Calculated properties

- (11-20)-oriented CdHgTeS surface (R3m): r²SCAN (remark: on (11−20), next to Cd and S) energy barrier for dissociating gaseous H2 on the surface (r²SCAN) 0.97 eV, dissociative chemisorption energy of H2 with fragments on neighbouring sites at the r²SCAN level 0.67 eV, transition-state (TS) energy for H2 splitting at the r2SCAN level 0.97 eV
- Co16Si7BP8 (P1), (01-1) surface, no spin: r²SCAN γ_surf 2.20 J m-2
- TiHfSiN4 (P4122): HSE calculated minimum direct band gap 0.25 eV, calculated Eg (with SOC) 0.23 eV
- InPtNb (F-43m): HSE calculated VBM–CBM gap 1.02 eV
- Pt21Rh3Y8 (Fm-3m): r²SCAN (remark: the magnetic order is undecided) net spin moment 0.00 μB per atom
- SiBCP (Pmm2): r2SCAN+rVV10 E_f -0.36 eV/atom
- V2O5 (P321): r2SCAN+D4 E_f -2.43 eV/atom [expt.: V2O5 (Pmmn): formation enthalpy = -373 kcal/mol (298 K)]
- Ni2Mg3Ge (Fd-3m): r²SCAN net spin moment 0.00 μB per atom
- Os3IrAl5Si (P4mm): r²SCAN theoretical density 11.38 g/cm^3, cohesive energy 6.08 eV/atom, D(EF) 0.184 per eV per atom
- Hf3UC4 (I-43m): r²SCAN E_f -0.87 eV/atom
- MgGa2S4 (magnesium thiogallate) (Pnma): r2SCAN+rVV10 volume per atom 19.4 Å³/atom [expt.: MgGa2S4 (C2/c): volume = 20.81 Å³/atom (diffraction)]
- ZnAgTlGeS4 (I-4): r2SCAN+rVV10 G 13 GPa, elastic modulus (E) 35 GPa
- Ir15MnLa16O48 (P-1): r²SCAN bulk modulus 199 GPa
- Cu2LiAsS4 (I-4): HSEsol volume per atom 18.2 Å³/atom
- WZrHfC3 (P63mc): r²SCAN net spin moment 0.00 μB per atom
- Cs3S2H3Se (P-1): HSE net spin moment 0.00 μB per atom
- Ni4CsAs2 (R-3m): r²SCAN E_f -0.30 eV/atom
- Ni4ScSi (P63/mmc): r²SCAN volume per atom 12.7 Å³/atom
- Mn6B5C (Amm2): r²SCAN theoretical density 6.57 g/cm^3, energy relative to competing phases 74 meV per atom, cohesive energy 5.15 eV/atom, D(EF) 0.30 per eV per atom
- NiSrSi4O10 (P4/ncc): HSE volume per atom 13.6 Å³/atom
- Hf8CsN10 (R3m): r2SCAN+rVV10 theoretical density 10.34 g/cm^3, cohesive energy 7.20 eV/atom, D(EF) 0.12 per eV per atom
- Sn9Te8 (P4/m): r2SCAN+rVV10 G 11 GPa, elastic modulus (E) 28 GPa
- NaLaC2N4 (I422): a calculation of Ce³⁺'s light (r2SCAN+U ΔSCF and a learned potential's force constants) spectral width of each of the two Ce³⁺ luminescence bands at room temperature 177 meV
- V7Ti5O28 (R3): r2SCAN+U bulk modulus 60 GPa
- Ir2Mg2Sc (I4/mmm): r²SCAN volume per atom 16.5 Å³/atom
- (211)-oriented Pt3SmGe surface (P4/nmm): r²SCAN γ_surf 1.38 J m-2
- TiLa4O4Se4 (C2/m): HSE calculated VBM–CBM gap 1.49 eV
- IrTaGe (F-43m): HSE calculated minimum direct band gap 2.48 eV
- (001)-oriented CrSiTeO8 surface (P21/c): r2SCAN+rVV10 (remark: the crystal distorts in a learned potential) χ (semilocal DFT) 6.58 eV, E_vac − E_VBM (semilocal DFT) 9.01 eV
- Cu4BaAsS2 (P4/mmm): r²SCAN theoretical density 6.25 g/cm^3, energy relative to competing phases 40 meV per atom, cohesive energy 3.97 eV/atom, D(EF) 0.15 per eV per atom
- (10-10)-oriented Li2NH3Te surface (P3m1): band alignment in G0W0 (on r2SCAN's bands) G₀W₀ ionization energy (IE) of the lowest-energy facet 5.32 eV, EA (G0W0) 0.79 eV
- (01-12)-oriented Zr2O surface (P-3m1): r²SCAN work function 3.16 eV